PET-OMAD-S (machine-learned potential) predicts that K2AgLuCl6 (Fm-3m) has a volume of 27.6 Å³/atom.
DFT (PBE) predicts that NiWNb2Mo4 (P4/mmm) has a volume of 15.9 Å³/atom.
rigid-ion Morse (force field) predicts that TiSnO4 (F-43m) has a volume of 26.0 Å³/atom.
In experiments on SiC (R3m), the volume is 10.36 Å³/atom (diffraction). r2SCAN meta-GGA predicts that 4H-SiC (P63mc) (started as P63mc (form 2)) has a volume of 10.3 Å³/atom.
PBE+D3(BJ) predicts that Mo4S7Se (P3m1) (-1.5% biaxial strain in the (0001) plane) has a volume of 17.1 Å³/atom.
DFT (PBEsol) gives HfSnO4 (P21/m) a volume of 11.5 Å³/atom.
Experiment gives unstrained KNbO3 (P4mm) a volume of 12.98 Å³/atom (diffraction). MACE-MPA-0 (machine-learned potential) gives cubic perovskite KNbO3 (-0.8% uniaxial deformation along [111]) a volume of 13.3 Å³/atom.
Experiment gives AuGa2 (Fm-3m) a volume of 18.57 Å³/atom (diffraction). PET-OMat-S (machine-learned potential) gives AuGa2 (Fm-3m) a volume of 19.8 Å³/atom.
AM05 predicts that Hg2PbP2 (P-4m2) (1.5 GPa) has a volume of 22.1 Å³/atom.
Experimentally, Ta (Im-3m) at ambient pressure has a volume of 18.01 Å³/atom (diffraction). AM05 predicts that bcc Ta (5 GPa) has a volume of 17.2 Å³/atom.
PET-OMat-S (machine-learned potential) predicts that TiSiC2 (Cm) (+0.8% equibiaxial strain in (001)) has a volume of 12.0 Å³/atom.
DFT-LDA predicts that Ti3S2Se2Te2 (C2/m) has a volume of 21.7 Å³/atom.